Computed values

1. MgPH₂Br (P222₁, #17): G0W0 with the Bethe-Salpeter equation (from r2SCAN) theoretical Eg^opt (G0W0+BSE) 4.71 eV, lowest direct exciton energy (G0W0+BSE) 4.71 eV, theoretical excitonic binding energy entering the optical bandgap 0.96 eV
2. SrIrBe (P6₃/mmc, #194): DFT (r2SCAN) calculated density 8.00 g cm⁻³, E_coh 4.53 eV per atom, total density of states (TDOS) at EF 0.39 per eV per atom
3. Na2(OH)Br (P21/m): DFT-PBE calculated density 2.26 g cm⁻³, E_coh 3.19 eV per atom
4. Si₂P₂Se (Cmc2₁, #36): DFT (r2SCAN) E_form -0.24 eV per atom
5. CsZnAs (P6₃/mmc, #194): HSEsol magnetic moment per atom 0.00 μB/atom
6. La₃Lu₄YO₁₂ (Pm, #6): PBEsol, at 300 K with vibrations V(300 K) from PBEsol including phonons 14.24 A^3/atom
7. Cr₃O₄ (P1̄, #2): hybrid DFT (HSE06) largest site-resolved magnetic moment 3.02 μB, Js 0.00 T, magnetic energy difference ΔE = E_other − EFM (lowest-energy other order) -92 meV per magnetic atom
8. Sc₃TlB (Pm3̄m, #221): DFT-PBE mean atomic volume 20.6 A^3/atom [experimental value: volume 18.47 Å³/atom (diffraction)]
9. MnTi₂Br₈ (C2/m, #12): r2SCAN+U+rVV10 mean atomic volume 27.9 A^3/atom
10. Eu2CrTaO6 (Fm-3m): r2SCAN+U magnetic moment per atom 1.10 μB/atom
11. MgTe (P4₂/mnm, #136): r2SCAN+rVV10 calculated density 3.63 g cm⁻³, signed distance to the hull of all other phases (positive above) 38 meV atom⁻¹, E_coh 3.15 eV per atom [experimental value: MgTe (phase not stated): cohesive energy 571 kJ/mol (heats of formation); MgTe (wurtzite, P63mc): density 3.85 g/cm³]
12. V₂FeBe₃ (P6₃/mmc, #194): DFT (r2SCAN) mean atomic volume 10.4 A^3/atom
13. Cs₂RbInCl₆ (R3, #146): hybrid DFT (HSE06) theoretical Eg (direct) 5.48 eV
14. LaBiO₂Te (Pnma, #62), start: r²SCAN: G0W0@r2SCAN lowest direct Eg^QP (G0W0 from r2SCAN) 2.40 eV, energy difference between the lowest direct and fundamental quasiparticle gaps (G₀W₀, r²SCAN starting point) 0.28 eV
15. AcAu₂ (C2/m, #12), NM calculation: DFT (r2SCAN) E_form -0.88 eV per atom
16. Cs₂CaMgBi₂ (Pccm, #49): r2SCAN with spin-orbit coupling valence-band-edge spin splitting calculated with r²SCAN 0.000 meV, Rashba parameter at the VBM (r2SCAN) 0.00 eV Å, conduction-band-edge spin splitting calculated with r²SCAN 0.000 meV, Rashba coupling strength αR at the bottom of the conduction band in r2SCAN 0.00 eV Å, valley splitting at the valence band maximum (r2SCAN) 0.000 meV
17. Cs₃NiO₂(O₂)₂ (P1̄, #2): r2SCAN+U (remark: the magnetic order is undecided) largest site-resolved magnetic moment 0.78 μB, Js 0.10 T, magnetic energy difference ΔE = E_other − EFM (lowest-energy other order) -3 meV per magnetic atom
18. Cs₄Mn₃F₁₂ (I4/mmm, #139): r2SCAN+U E_form -2.94 eV per atom
19. LiSrAlF₆ (LiSAF): DFT (r2SCAN) E_form -3.87 eV per atom
20. Np₂Mo₃Si₄ (P2₁/c, #14): DFT (r2SCAN) magnetic moment per atom 0.76 μB/atom
21. NaSbTeSe (Pm, #6): DFT (r2SCAN) E_form -0.65 eV per atom
22. Lu₅Cr₃O₁₂ (P1, #1): r2SCAN+U theoretical electronic band gap 2.62 eV
23. Rh₁₂Te₅ (I4/m, #87): DFT (r2SCAN) calculated density 11.16 g cm⁻³, E_coh 4.63 eV per atom, total density of states (TDOS) at EF 0.86 per eV per atom
24. VReB2 (I41md): DFT-PBE mean atomic volume 9.5 A^3/atom